Computed values

formula	space group	theory	remark	ω_max(Γ) [1/cm]	observed
sulfur (S)	P3121	RPBE+D3	doubtful: it relaxed to a cell whose proportions differ from the given one's by over 8%; without LO-TO splitting	476	S (Fddd): highest zone-centre phonon = 477 cm⁻¹ (the highest of the modes with A_g symmetry, below 20 K, by vibrational spectroscopy)